Simulation summary

Crystal & Symmetry & Case & Theory & Remark & Result & lab value \\
\hline
W2Co3CuNi2 & C2 & - & TASK & - & electronic density of states near the Fermi level (within about 0.4 eV) 0.612 states/eV per atom & - \\
Zr5Ti3N8 & P2/m & neutral zirconium on the titanium site (Zr_Ti) (site 2 of 3), 32-atom cell, from the pure elements & r2SCAN+D3(BJ)-ATM & - & defect formation enthalpy ΔH_f -0.01 eV & - \\
LaRhPF & P4/nmm & neutral F vacancy, 32-atom cell, from the pure elements & PET-MAD-S 1.6 (machine-learned potential) & - & defect formation enthalpy ΔH_f 6.39 eV & - \\
RbLi2F3 & I4/mmm & (100) facet, 7.7 Å film & r²SCAN & - & VBM depth below vacuum 7.20 eV & - \\
Cu3PtZn & C2/c & - & GGA-PBEsol & - & formation energy from the elements -0.18 eV per atom & - \\
TiSn2S6 & - & sheet & GGA-PBEsol & - & CBM depth below vacuum 6.26 eV & - \\
Zr2VMnGe2 & P-4m2 & (001) facet, 7.1 Å film & PET-OMat-S (machine-learned potential) & - & γ_surf 1.51 J/m² & - \\
HfIrCuAl & F-43m & (110) facet, 11.0 Å film & vdW-DF-cx & - & vacuum work function 3.93 eV & - \\
In4AlAs3Sb2 & Cm & - & r²SCAN & - & volume 29.9 Å3/atom & - \\
Ca3Sc2HfAs6 & C2/m & (010) facet, 5.9 Å film & r2SCAN+SOC & doubtful: it includes the strain energy of another functional's geometry & γ_surf 1.04 J/m² & - \\
Mo2SSeTe2 & - & substitutional bismuth impurity at the selenium site (Bi_Se) in a sheet, 1 in 6 & HSE & doubtful & CBM depth below vacuum 4.89 eV & - \\
Zr2TiNbN4 & P-6m2 & (11-20) facet, 4.6 Å film & GGA-PBEsol & - & electronic density of states near the Fermi level (within about 0.2 eV) 0.799 states/eV per atom & - \\
yttrium dicarbide & C2/m & neutral missing carbon atom (v_C) (next to 2 C), 24-atom cell & r²SCAN & - & mean radial displacement of the defect's first coordination shell (positive outward) 0.274 angstrom; largest displacement magnitude among host-lattice atoms 0.614 angstrom & - \\
IrIn3 & Pnma & (110) facet, 13.9 Å film & vdW-DF3-opt1 & - & electronic density of states near the Fermi level (within about 0.2 eV) 0.421 states/eV per atom & - \\
Ta4MoC4 & I4/m & - & PET-OMAD-S (machine-learned potential) & - & lowest Γ-point phonon frequency excluding acoustic modes (imaginary reported as negative) 60.80 cm-1 & - \\
Sc4RuCu2Ga & R-3m & substitutional silicon impurity at the gallium site (Si_Ga), 1 in 4 & GGA-PBEsol & - & energy of substitution -0.26 eV & - \\
Cs2Li2SeS & P-1 & - & GGA-PBEsol & doubtful: it relaxed to a cell whose proportions differ from the given one's by over 8% & hole conductivity effective mass (directional harmonic mean) 1.244 m_e; mixing energy relative to CsLiSe and CsLiS in the Cmcm structure 1.246 meV per atom & - \\
Zr4PtAg & P4/mmm & - & EAM (force field) & - & lowest Γ-point phonon frequency excluding acoustic modes (imaginary reported as negative) 67.95 cm-1 & - \\
ZnHg7Se2Te4S2 & P1 & - & Stillinger-Weber (force field) & - & transverse wave speed c_T in a polycrystalline solid 1.451 km/s; elastic Debye temperature θ_D 157.9 K & - \\
Pt2GeSi2 & P-1 & neutral Si vacancy (5-fold site), 30-atom cell & HSE & - & electronic density of states near the Fermi level (within about 0.4 eV) 0.267 states/eV per atom & - \\
CsNiBr3 & P63/mmc & (11-20) surface, 11.1 Å film & LDA & - & largest local spin magnetic moment μ_spin 1.339 μB & - \\
Cu2Sn2AsP2Sb & C2 & - & HSE & - & computed E_gap 0.00 eV & - \\
ThIrSi3 & I4mm & - & r²SCAN & - & unit-cell parameter a 4.268 angstrom; c-axis length 9.723 angstrom; volumetric mass density 9.537 g/cm³; average nearest-neighbor distance 2.528 angstrom; closest atom–atom distance 2.377 angstrom & - \\
Ba3Nb2TiO9 & P-3m1 & - & HSE & - & electronic density of states near the Fermi level (within about 0.4 eV) 0.215 states/eV per atom & - \\
Ag2HgI4 & I-42m & - & GGA-PBEsol & - & volume 36.1 Å3/atom & Ag2HgI4 (I-4): volume 36.01 Å³/atom (diffraction) \\
Ba7Sb4O & C2/m & - & LDA & - & computed widest gap in the density of states around E_F 1.215 eV; computed occupied-unoccupied gap 1.215 eV & - \\
Zr4AsN2S & P-6m2 & neutral missing zirconium atom (v_Zr) (site 1 of 2), 32-atom cell & HISS & - & electronic density of states near the Fermi level (within about 0.4 eV) 0.227 states/eV per atom & - \\
VPdS2 & P-6m2 & (11-20) surface, 9.2 Å film & HSEsol & - & computed E_gap 0.00 eV & - \\
Al7P6As & Imm2 & Sn substituting for Al (site 1 of 4), 1 in 14 & BLYP & doubtful: it includes the strain energy of another functional's geometry & energy of substitution 2.77 eV & - \\
HgTeSe2 & C2/m & - & rVV10 & - & lowest Γ-point phonon frequency excluding acoustic modes (imaginary reported as negative) 18.33 cm-1 & - \\
hexagonal Ga2S3 & P61 & Cu substituting for Ga (site 1 of 2), 1 in 12 & GGA-PBEsol & - & energy of substitution 1.97 eV & - \\
La2SeF2Cl2 & R-3m & sheet, 1 layer & r2SCAN+D3(BJ) & - & cleavage energy E_cl 0.23 J/m² & - \\